Simulation summary

Compound & Space group & Case & Theory & Remark & Result & lab value \\
\hline
Ag1 Ni1 Si4 & P4/mmm & -3% biaxial strain in (001), no Poisson relaxation & DFT-PBEsol & - & calculated E_gap 0.0 eV & - \\
Ge2Si2C & R3m & -3% biaxial strain in the (0001) plane, other dimensions held & DFT-PBEsol & - & mean distance to the closest neighbouring atom 2.086 Å; minimum distance from Si to its nearest neighbors 1.882 Å; maximum first-shell Si–neighbour separation r_max 2.310 Å & - \\
Cd1 Mg1 Te3 Zn1 & P3m1 & +1% biaxial strain in (0001), no Poisson relaxation & DFT-PBE & doubtful & average ε∞ 7.739; long-wavelength index of refraction (isotropic average) 2.782 & - \\
GeSi4C5 & P3m1 & on the lattice of SnSi4C5 & PET-OMAD-S (machine-learned potential) & without LO-TO splitting & maximum zone-center phonon frequency (no LO-TO splitting) 824 cm^-1 & - \\
LaLuAl2O6 & Pmma & Pmma order with 33% unlike pairs & DFT-PBE & - & atomic volume 11 Å^3/atom & - \\
Bi1 C2 Ta1 & P6_3mc & constrained to the BiVC2 lattice & DFT-PBE & - & average electron effective mass 0.47 m_0 & - \\
Ga1 In1 Sc2 Se6 & R3 & +1% biaxial strain parallel to (0001) & DFT-r2SCAN & - & lattice strain Δd/d0 of the (0001) planes -0.933 % & - \\
Co1 Mn1 Pd3 Pt3 & P-4m2 & - & SevenNet-l3i5 (machine-learned potential) & - & E_f -0.2 eV per atom & - \\
Ba1 O4 Ru1 Sr1 & I4mm & - & LAK & - & density of states N(E) averaged over approximately EF ± 0.2 eV 0.199 states/eV per atom; spin polarization around the Fermi energy -98.13 % & - \\
Hg1 Te2 Zn1 & P-4m2 & - & DFT-PBEsol & - & lattice constant a 4.431 Å; c lattice constant 6.311 Å; mass per unit volume 6.984 g/cm^3; mean distance to the closest neighbouring atom 2.682 Å & - \\
N2 Nb1 Ta1 & P-6m2 & P-6m2-type order, 62% pairs of dissimilar atoms & DFT-r2SCAN & - & E_f -1.4 eV per atom & - \\
Au1 Sb1 Sn8 & C222 & 4 GPa & DFT-r2SCAN & doubtful & density of states N(E) averaged over approximately EF ± 0.2 eV 0.479 states/eV per atom & - \\
Mo1 Re1 Se4 & - & free-standing 2D crystal, biaxially strained in plane by -1.5% & DFT-r2SCAN & - & density of states N(E) averaged over approximately EF ± 0.2 eV 0.372 states/eV per atom & - \\
kagome iron germanide & - & AFM, alternating (0001) planes & DFT-PBE & - & density of states N(E) averaged over approximately EF ± 0.4 eV 0.782 states/eV per atom; largest single-site spin moment (m_max) 1.488 Bohr magnetons; ΔE relative to the FM-initialized calculation -10.73 meV per Fe atom & FeGe (P6/mmm): ordered moment = 1.6 μB (single crystal, for Fe, 4.2 K, single-crystal neutron diffraction) \\
GeSc4Te7 & P-3m1 & - & DFT (LDA) & - & calculated Eg (direct) 0.979 eV & - \\
Cu3 Se2 & Cmm2 & - & DFT-r2SCAN & - & maximum first-shell Cu–neighbour separation r_max 2.641 Å & - \\
Ag1 Co1 Cu2 & P2 & - & DFT-PBEsol & - & mean distance d_avg of the 12 nearest atoms from the Co site 2.603 Å & - \\
tantala & Pmmn & - & SevenNet-0 (machine-learned potential) & - & atomic volume 14 Å^3/atom & Ta2O5 (Pmmm): volume = 12.73 Å³/atom (diffraction) \\
Ca2 O6 P1 Sc1 & I4/m & - & DFT-PBEsol & - & mass per unit volume 4.032 g/cm^3; mean distance to the closest neighbouring atom 1.893 Å; lattice constant a 5.250 Å; c lattice constant 7.534 Å; mean distance d_avg of the 6 nearest atoms from the P site 1.716 Å & - \\
rock-salt NaF & Fm-3m & +1% uniaxial strain along [110] & DFT (LDA) & - & atomic volume 11 Å^3/atom & unstrained NaF (Fm-3m): volume = 12.49 Å³/atom (341 K, diffraction) \\
PtNi3Ge4 & R3 & - & DFT (LDA) & - & atomic volume 13 Å^3/atom & - \\
Al1 Ru8 Ti3 & R3m & - & DFT-r2SCAN & - & atomic volume 15 Å^3/atom & - \\
Co1 K1 O2 & Cmme & +1% biaxial strain parallel to (001) & DFT (LDA) & doubtful & hole effective mass mh* harmonically averaged over directions 0.902 m_0 & - \\
silicon & I4/mmm & Immm starting geometry & DFT-PBE & - & density of states N(E) averaged over approximately EF ± 0.2 eV 0.409 states/eV per atom; average electron speed at the Fermi level 17.64 10⁵ m/s; relative energy (diamond lattice taken as zero) 476.1 meV per atom & - \\
Hg6 S1 Se3 Te2 & P3m1 & - & Stillinger-Weber (force field) & - & K0 49 GPa & - \\
Y2AlInN4 & Cm & - & DFT (LDA) & - & hole effective mass mh* harmonically averaged over directions 0.649 m_0 & - \\
La4 O12 Si2 Zr1 & R-3 & -1.6% biaxial strain parallel to (0001) & SevenNet-l3i5+D3(BJ) (machine-learned potential) & - & atomic volume 12 Å^3/atom & - \\
Ba1 O6 Pb1 Zr2 & P4/mmm & - & DFT (LDA) & - & atomic volume 14 Å^3/atom & - \\
Mg1 O7 Si2 Sn1 & C2 & - & DFT-PBEsol & - & average electron effective mass 0.44 m_0 & - \\
Ge3 Mg2 O8 & P6_3mc & - & DFT-PBE & - & E_f -2.0 eV per atom & - \\
Ga2 In3 P5 & I-4m2 & ε_[100] = -1.2%, uniaxial & DFT (LDA) & - & calculated E_gap 0.9 eV & - \\
Fe3 Mn1 & Cmmm & - & DFT-r2SCAN & doubtful & atomic volume 10 Å^3/atom & - \\